| Crystal | Space group | System | Functional | Volume [Å³/atom] | experiment |
|---|---|---|---|---|---|
| hcp Pt | P6₃/mmc | under biaxial strain of +1.5% in the (0001) plane | MACE-MPA-0 (machine-learned potential) | 16.1 | unstrained Pt (Fm-3m): volume = 15.09 Å³/atom (diffraction) |
| NaLaTi2O6 | I-42m | at 2 GPa | PBEsol | 11.3 | - |
| BaPtSb | P-6m2 | - | PBEsol | 28.8 | - |
| HfAu₂ | I4/mmm | - | PET-OMat-S (machine-learned potential) | 18.7 | - |
| InGa₃Al₂As₆ | Cm | - | PBE | 24.6 | - |
| cubic PbTiO3 | Pm-3m | - | optB88-vdW | 12.6 | PbTiO3 (P4mm): volume = 12.68 Å³/atom (298 K, diffraction) |
| LiRuZn₂ | Fm3̄m | - | PBE | 13.6 | - |
| 27R-SiC | R3m | -1.6% [11̄00] uniaxial strain | EDIP (force field) | 10.3 | unstrained SiC (27-layer polytype, R3m): volume = 10.34 Å³/atom (diffraction) |